Computed values

compound  space group  case  theory  volume [Å³ per atom]  expt.
BaS2  I4/mcm  +0.5% biaxial strain in the (001) plane  vdW-DF2  30  unstrained BaS2 (C2/c): volume = 29.04 Å³/atom (diffraction)
CoNi3Pt2  P3m1, no. 156  -  DFT (r2SCAN)  13  -
Ni4GaGe3  Im-3m, no. 229  -  hybrid DFT (HSE06)  12  -
orthorhombic NiGe  Pnma, no. 62  -  DFT (LDA)  13  volume = 13.40 Å³/atom (diffraction)
HfTi2V6Mn3  Immm, no. 71  -1.2% biaxial strain in the (001) plane  HISS  13  -
PbMgSSe  C2/m, no. 12  -  vdW-DF2  26  -
Hf3ZrAu4Al4  Imm2, no. 44  -  DFT (r2SCAN)  18  -
BeLi2Br4  I-42m, no. 121  -  PET-OMAD-S (machine-learned potential)  26  -
half-Heusler ScPtSb  -  -  sX-LDA  20  -
Al2NP  P3m1, no. 156  +0.5% biaxial strain in the (0001) plane  DFT-PBEsol  15  -
BaAlZn2Ga2  P-3m1, no. 164  -  PBEsol+D3(BJ)  20  -
γ-TaNO  -  -1.2% biaxial strain in the (100) plane  PET-OMAD-S (machine-learned potential)  13  unstrained TaNO (C2/m): volume = 13.51 Å³/atom (diffraction)
Hf4AuN2S  P-6m2, no. 187  -  BLYP  16  -
TaW2Ge6  C222, no. 21  -  DFT-PBEsol  15  -
Cs2CoS2F  P-3m1, no. 164  +0.75% uniaxial strain along [0001]  DFT (LDA)  21  -
CdZn2Te3  Cm  -  DFT (r2SCAN)  31  -
AlB3As4  R3m, no. 160  -  DFT-PBEsol  16  -
Ca2AsCl  P4/mmm  -  r²SCAN0  26  -
GeS2  P42/nmc, no. 137  -  PET-OMAD-S+D3(BJ) (machine-learned potential)  20  GeS2 (I-42d): volume = 22.88 Å³/atom (diffraction)
GaAlAsSb  R3m, no. 160  -  DFT-PBEsol  26  -
K2NiF4-type Ca2SiO4  I4/mmm, no. 139  +1.6% uniaxial strain along [110]  MACE-MPA-0+D3(BJ) (machine-learned potential)  11  unstrained Ca2SiO4 (P21/c): volume = 12.32 Å³/atom (diffraction)
CaRhSn  P4/nmm, no. 129  -  hybrid DFT (HSE06)  23  -
ScPt2Al  P63/mmc  -  PET-OMat-S (machine-learned potential)  17  -
CoPt4Zn  P4/mmm, no. 123  -  DFT-PBEsol  14  -